Calculated properties

## cubic MnFe2In (No. 225)
DFT-r2SCAN results
remark: not the ground state; doubtful
min. optical phonon freq. at Γ (imag. as negative): -237.3 1/cm

## orthorhombic Co3In2Ge (No. 65)
PET-OMat-S (machine-learned potential) results
V/N: 14.4 Å^3/atom

## Mg6SO3Se2 (P1), +2% biaxial strain in the (100) plane
DD-RSH-CAM results
calculated VBM–CBM gap: 3.43 eV

## trigonal La2Au (No. 164), at the lattice parameters of La2Ir
DFT-r2SCAN results
average nearest-neighbour interatomic distance: 3.071 angstrom
mean distance between the gold site and the 6 closest atoms: 3.071 angstrom

## BaAuZn2 (R-3m)
DFT (LDA) results
density of states within about 0.2 eV of the Fermi energy: 0.675 states/eV per atom
average Fermi velocity: 5.260 10⁵ m/s

## rhombohedral Sr2AgO2Br (No. 166)
DFT-r2SCAN results
remark: without LO-TO splitting
highest optical phonon frequency at Γ: 536 1/cm

## Ag2ZnPbSe4 (I-4)
PET-OMAD-S (machine-learned potential) results
elastic tensor component C44: 23.39 GPa
Poisson's ratio ν_H in the Hill approximation: 0.362
polycrystalline longitudinal sound velocity: 3.377 km s⁻¹
transverse acoustic velocity v_T in polycrystalline form: 1.572 km s⁻¹
Debye temperature (elastic): 177.1 K

## orthorhombic AuCuS (No. 63)
N12 results
min. optical phonon freq. at Γ (imag. as negative): 53.67 1/cm

## trigonal Sn3Ge2Si3 (No. 156)
DFT-PBEsol results
remark: without LO-TO splitting
highest optical phonon frequency at Γ: 363 1/cm

## monoclinic Cu2GeS3, +1% isotropic strain within the (010) plane
DFT-HSE06 results
calculated VBM–CBM gap: 1.29 eV
experiment: unstrained Cu2GeS3 (Cc): band gap = 1.65 eV (powder, 295 K, quantum-efficiency edge)

## cubic Li6PO5I (No. 216)
r²SCAN+D3(BJ)-ATM results
total (electronic + ionic) dielectric constant: 7.4

## BaTiO3 (Amm2), +0.75% shear strain between [001] and [010]
DFT-PBEsol results
min. optical phonon freq. at Γ (imag. as negative): -68.80 1/cm
⟨ε_∞⟩: 6.054
polarization-averaged long-wavelength refractive index: 2.461
experiment: unstrained BaTiO3 (P4mm): electronic permittivity = 5.76 (approximate, square of visible refractive index 2.4); unstrained BaTiO3 (orthorhombic, Amm2): refractive index = 2.395 (at 589 nm, least principal value)

## tetragonal RbKAu2C4 (No. 115)
DFT-PBEsol results
largest normal-mode wavenumber at the simulation cell's Brillouin-zone center: 2006 1/cm
excess enthalpy over a mechanical mixture of P42/mmc KAuC2 and P42/mmc RbAuC2: -1.634 meV per atom

## LaReSi2 (Cmcm)
DFT-PBEsol results
min. optical phonon freq. at Γ (imag. as negative): 72.16 1/cm

## D023 Pd3In, +1% uniaxial strain parallel to [001]
DFT-PBEsol results
min. optical phonon freq. at Γ (imag. as negative): 102.5 1/cm

## tetragonal GaAl4N2P3 (No. 119), -0.8% isotropic strain within the (001) plane
DFT-r2SCAN results
remark: without LO-TO splitting
highest optical phonon frequency at Γ: 626 1/cm